Calculated properties

compound & symmetry & case & theory & remark & highest zone-center phonon [cm⁻¹] & lab value \\
\hline
orthorhombic lithia & Pnma & uniaxial strain ∥ [100]: +1.6% & GGA-PBEsol & without LO-TO splitting & 664 & unstrained Li2O (antifluorite, Fm-3m): highest zone-centre phonon 520 cm⁻¹ (powder, Raman spectroscopy) \\
trigonal Ga2NP & P3m1 & - & PET-MAD-S 1.6 (machine-learned potential) & without LO-TO splitting & 652 & - \\